DFT results

formula	symmetry	system	theory	remark	result	experiment
SnCl2 (stannous chloride)	C2/m	2D sheet, 2 layers	HSE06	-	calculated direct band gap 3.483 eV; directionally averaged hole effective mass (harmonic mean) 1.623 m_0	bulk SnCl2 (Pnma): band gap 3.9 eV
ZnBr2 (zinc bromide)	I-42d	(110) facet, 6.1 Å film	SOGGA	-	calculated direct band gap 3.304 eV	-
(100) TaVO5 surface	P4/n	3.4 Å film	WC	doubtful: the cell's symmetry or starting geometry may have kept it from a lower structure	calculated direct band gap 0.554 eV	-
Ba2SrSeO6	Fm-3m	(110) surface, 11.8 Å film	HSE06	-	calculated direct band gap 3.171 eV	-
Ca2BiF	P21/c	(001) surface, 10.3 Å film	HISS	-	calculated direct band gap 2.395 eV	-
(11-20) K5AuP2 surface	R-3m	8.3 Å film	HSE06	-	calculated direct band gap 0.270 eV	-
(010) KTlO surface	C2/m	5.4 Å film	HSE06	-	calculated direct band gap 1.526 eV	-
Pb3Sn2Se2Te3	C2/m	-	HSE06	-	calculated direct band gap 0.520 eV	-
(11-20) In4AlAs3Sb2 surface	R3m	8.7 Å film	r2SCAN	-	calculated direct band gap 1.234 eV	-
(11-20) AlBN2 surface	R3m	7.1 Å film	sX-LDA	-	calculated direct band gap 3.152 eV	-
(001) BiF2Cl surface	Cmcm	3.6 Å film	PBEsol	-	calculated direct band gap 3.345 eV	-
(110) B2CS surface	I-42d	7.3 Å film	HSEsol	-	calculated direct band gap 1.668 eV	-
SrZn2P2	I4/mmm	-	HSE06	-	calculated direct band gap 1.361 eV; directionally averaged hole effective mass (harmonic mean) 0.311 m_0	SrZn2P2 (P-3m1): smallest direct gap 1.89 eV (powder, diffuse reflectance)
(010) HfSnO4 surface	P2/c	11.5 Å film	HSE06	-	calculated direct band gap 4.503 eV	-
HfZrS3Se	C2/m	2D sheet, 5 layers	HSEsol	-	calculated direct band gap 1.492 eV; directionally averaged hole effective mass (harmonic mean) 0.249 m_0	-
(11-20) CdZn3Se3Te surface	P3m1	6.2 Å film	HISS	-	calculated direct band gap 3.081 eV	-
Cs2HOCl	-	(010) thin film, about 9 Å thick (on the ordered crystal's own axes), with Rb for the outermost Cs	r2SCAN	-	calculated direct band gap 3.908 eV	-
(010) In2Al3P3As2 surface	Imm2	8.1 Å film	r2SCAN	-	calculated direct band gap 1.734 eV	-
UO3	P212121	(100) surface, 7.8 Å film	HSE06	-	calculated direct band gap 3.700 eV	bulk UO3 (P21): band gap 2.17 eV (experimental value quoted from Idriss)
InAl2As3	Cmc21	(110) surface, 12.3 Å film	HSE06	-	calculated direct band gap 2.306 eV	-
NbPo2H	R3m	2D sheet, 2 layers	HSE06+D3	-	calculated direct band gap 1.871 eV	-
RbHgSbSe3	P21/c	-	r2SCAN	-	calculated direct band gap 1.659 eV	-
Ti2HgBr4	C2/m	-	MS0	-	calculated direct band gap 0.438 eV	-
(010) LiMgInO3 surface	Imm2	6.4 Å film	HSEsol	-	calculated direct band gap 3.636 eV	-
(100) ordered ZnSe0.2Te0.8 surface	I-4m2	8.5 Å film	HSE06	-	calculated direct band gap 2.492 eV	-
MgZn2Se2Te	Imm2	-	HSE06	-	calculated direct band gap 2.141 eV	-
MgIn2Se4 (magnesium indium selenide)	I-42m	-	r2SCAN	-	calculated direct band gap 1.550 eV	-
(11-20) CsYbS2 surface	R-3m	5.9 Å film	HSE06	4f levels left out	calculated direct band gap 2.776 eV	-
CaF2	Fm-3m	(311) surface, 8.2 Å film	HSE06	-	calculated direct band gap 7.273 eV	bulk CaF2 (Fm-3m): smallest direct gap 12.1 eV (far-UV reflectance)
(010) Sc3NO3 surface	P21/m	7.8 Å film	HSE12	-	calculated direct band gap 3.243 eV	-
(11-20) BiGaO3 surface	R-3	5.2 Å film	HSE06	-	calculated direct band gap 4.784 eV	-
(001) BaScAuTe3 surface	P21/m	9.6 Å film	HSE06	-	calculated direct band gap 1.413 eV	-